formula	space group	theory	V/N [Å3/atom]	measured
Ga₂H₄MgO₈Pb	No. 6	HSE06+D3	8.9	-
AgLa₃Mg₃Ni₂	No. 189	DFT-PBEsol	22.5	-
Cs2Ge2SiO7	P-1	r²SCAN+rVV10	17.2	-
KMo₁₀S₂₆Ti₃	No. 174	DFT-r2SCAN	24.9	-
Al₁₇Mn₇O₃₂	No. 215	DFT-r2SCAN	9.8	-
LiY7Ir16O48	P31m	DFT-r2SCAN	12.4	-
NiAuSn2	P-3m1	DFT-r2SCAN	19.5	-
MgCl₂ (magnesium dichloride)	No. 115	r²SCAN+rVV10	25.9	MgCl2 (P-3m1): volume = 22.68 Å³/atom (diffraction)
Hf₇Li₈N₁₂	No. 12	DFT-r2SCAN	10.5	-
skutterudite As₁₂LaRu₄	-	DFT-r2SCAN	18.4	-
MgGa₂O₄ (magnesium gallate)	No. 164	r²SCAN+rVV10	10.9	-
Al₂NiO	No. 119	DFT-r2SCAN	11.8	-
La3BiN	P63/mmc	r²SCAN+rVV10	26.5	-
Ba9Sc2Hf6O23F2	I4/mmm	DFT-r2SCAN	15.0	-
C₂HfPb₂Ti₂	No. 166	DFT-r2SCAN	17.5	-
C₆In₂Nb₇	No. 164	DFT-r2SCAN	13.3	-
MgTa₂O₆ (magnesium tantalate)	No. 141	DFT-HSE06	12.8	MgTa2O6 (P42/mnm): volume = 11.38 Å³/atom (diffraction)
CdO₃Zn₂	No. 9	DFT-r2SCAN	13.1	-
CaF₆Sn	No. 163	r²SCAN+rVV10	14.7	-
CsHf4O7N	P42/m	DFT-r2SCAN	14.6	-
o'-P2O5	Pnma	DFT-r2SCAN	11.7	volume = 11.69 Å³/atom (diffraction)
In₁₄MgO₂₄Tc	No. 1	DFT-r2SCAN	12.9	-
Sr7Ag24BeF48	P1	DFT-r2SCAN	15.0	-
Pd₂Rb	No. 63	DFT-r2SCAN	24.1	-
CeGe24Si11O72	P2	DFT-r2SCAN	15.2	-
Cd₂O₃	No. 166	DFT-r2SCAN	13.0	-
Ca₂O₁₀PbSi₂Sn	No. 11	DFT-r2SCAN	13.4	-
CuSc15Ge8Se32	C2/m	r²SCAN+rVV10	25.0	-
Ba₂₄MoO₃₂TaZr₂	No. 123	DFT-r2SCAN	20.7	-
CaNiO₃	No. 62	DFT-r2SCAN	10.1	-
Nb2WRe5N12	Cm	DFT-r2SCAN	11.1	-
Rh₂Sr₃	No. 148	DFT-r2SCAN	29.4	-